* antiperovskite Ni3InN: r²SCAN V/N 11 Å3/atom
* CuSe2 (R-3m): GGA-PBEsol V/N 20 Å3/atom; vs experiment: CuSe2 (Pnnm): volume 19.43 Å³/atom (diffraction)
* PbGaI5 (P4/n): r2SCAN+rVV10 V/N 42 Å3/atom
* O3-NaRhO2: r2SCAN+rVV10 V/N 11 Å3/atom; vs experiment: volume 10.75 Å³/atom (diffraction)
* K2AgVO5 (P21/m): r2SCAN+rVV10 V/N 17 Å3/atom
* CsAlH4 (I41/amd): r2SCAN+rVV10 V/N 18 Å3/atom
* Nb4WRe2Ru (I4/mmm): r²SCAN V/N 16 Å3/atom
* ThB2 (P6/mmm): r²SCAN V/N 14 Å3/atom
* Na2PdCl4 (I4/m), NM calculation: r²SCAN V/N 25 Å3/atom; vs experiment: Na2PdCl4 (P4/ncc): volume 24.56 Å³/atom (diffraction)
* PNS2 (C2221): r2SCAN+rVV10 V/N 19 Å3/atom
* SrCN2 (I4/mcm): r²SCAN V/N 14 Å3/atom; vs experiment: SrCN2 (R-3m): volume 17.12 Å³/atom (293 K, diffraction)
* PaTaC2 (R-3m): r²SCAN V/N 13 Å3/atom
* CsK3HgS2 (P3m1): r²SCAN V/N 40 Å3/atom
* B2TeO6 (P-1): r2SCAN+rVV10 V/N 11 Å3/atom
* LaMgSi2 (Cmmm): r²SCAN V/N 22 Å3/atom
* BaPd2InSn (P4/nmm): r²SCAN V/N 25 Å3/atom
* Ba2CuRhN2 (C2/c): r²SCAN V/N 23 Å3/atom
* Na5LuW4O16 (I41/a): r²SCAN V/N 14 Å3/atom; vs experiment: volume 14.07 Å³/atom (diffraction)
* Rb2IrAs2 (Cmcm), no spin: r²SCAN V/N 30 Å3/atom
* KVMoO6 (Pnma): r2SCAN+rVV10 V/N 14 Å3/atom
* ZnSeO3 (Pnma): r2SCAN+rVV10 V/N 11 Å3/atom; vs experiment: ZnSeO3 (Pbca): volume 13.40 Å³/atom (diffraction)
* CsNO3 (Pmmn): r2SCAN+rVV10 V/N 17 Å3/atom; vs experiment: CsNO3 (P31): volume 17.70 Å³/atom (diffraction)
* C15 MgCu2: r²SCAN V/N 14 Å3/atom; vs experiment: volume 14.42 Å³/atom (diffraction)
* TiTe (P-6m2): r2SCAN+rVV10 V/N 21 Å3/atom; vs experiment: TiTe (P63/mmc): volume 20.34 Å³/atom (diffraction)
* Li3MgPt2Ge2 (R3m): GGA-PBEsol V/N 14 Å3/atom
* TiTa6W (Pm-3): r2SCAN+rVV10 V/N 18 Å3/atom
* MgAl2S4 (R-3m): r²SCAN V/N 21 Å3/atom; vs experiment: MgAl2S4 (Pnma): volume 19.10 Å³/atom (diffraction)
* Li5N2H2Br (I4/mmm): r²SCAN V/N 12 Å3/atom
* Nb2CCl2 (P-3m1): r2SCAN+rVV10 V/N 17 Å3/atom
* AgBiSBr2 (Cmcm): r2SCAN+rVV10 V/N 26 Å3/atom
* TbPdIn (P-62m): r²SCAN V/N 22 Å3/atom
* Ba2MnCd3Sb4 (P3m1): r2SCAN+rVV10 V/N 32 Å3/atom